DFT results

At the r²SCAN level, a randomly substituted solid solution of Y2.167Dy0.833Co2Ge4 in C2/m shows a volume of 18.8 Å³/atom.

At the HSE06 level, Nb_Zr in Zr3GeO8 in I-42m (site 2a at 0 0 0) shows an emission width at 300 K (hole capture at charge 0) of 0.63 eV.

At the r²SCAN with HSE06 band edges level, Zn_Ag in kesterite Ag2ZnSnS4 (site 2a at 0 0 0, in the growth that favours it most) shows a formation energy with Fermi level in mid gap of 0.35 eV.

According to r²SCAN+rVV10, Sr2RhGa in R3m has an exfoliation energy of 44.4 meV/Å², an exfoliation energy of 176 meV/atom, a layer states at Fermi level of 0.57 per eV per atom, a layer work function of 2.85 eV and a layer thickness between outermost nuclei of 3.99 Å.

According to r²SCAN+rVV10 with HSE06 band edges, Cd vacancy in Ag2CdSnSeS3 in Cm (remark: further charges may be stable) has a transition level above valence band (0/-2) of 0.48 eV and a transition level below conduction band (0/-2) of 0.64 eV.

According to r²SCAN+U+rVV10, Mg2VBr6 in P-31m has a volume of 26.2 Å³/atom.

At the r²SCAN level, the (100) RbF·H2O surface in Pnma (outermost layer O, subsurface 2 H) shows a surface energy of 0.25 J/m2.

At the r²SCAN level, the (101) ordered CuIn0.5Al0.5S2 surface in I-4 (outermost layer Cu, subsurface S and Cu, from the bulk band edges) shows an ionization potential of 5.37 eV.

At the r²SCAN with HSE06 band edges level, Al_Si in pectolite (NaCa2Si3O8(OH)) (site 2i at 0.15 0.55 0.78, in the growth that favours it most) shows a formation energy with Fermi level in mid gap of -0.13 eV.

According to r²SCAN on a learned potential's paths, Zn hopping between interstitial positions in ZnIn2SnO6 in R3 (ion charge: 2, path: the easiest that leads in all three directions) has a migration barrier in all three directions of 1.95 eV.

At the r²SCAN+rVV10 level, Sb2S3 in P21/m shows a volume of 25.2 Å³/atom. As measured, Sb2S3 (Pnma) has a volume of 24.16 Å³/atom (diffraction).

At the r²SCAN with HSE06 band edges level, As_i in chalcopyrite ZnSiAs2 (in the growth that favours it most) shows a formation energy with Fermi level at valence band top (charge -3) of 8.97 eV.

According to r²SCAN, Y3TaO7 in Cmcm has a volume of 13.2 Å³/atom. In the lab, Y3TaO7 (C2221) shows a volume of 13.17 Å³/atom (diffraction).

At the r²SCAN+rVV10 level, NiMnSe2 in P-4m2 shows an exfoliation energy of 21.9 meV/Å², an exfoliation energy of 87 meV/atom, a layer states at Fermi level of 0.60 per eV per atom and a layer work function of 4.93 eV.

At the r²SCAN+rVV10 level, the (001) YAgSn2Se4 surface in P2/m (outermost layer a half layer of Sn, subsurface 2 Se) shows a theoretical gap at face of 0.64 eV.

According to r²SCAN+rVV10 with HSE06 band edges, interstitial H in Ga2Te5 in Cmc21 (in the growth that favours it most) has a formation energy with Fermi level in mid gap of 1.40 eV.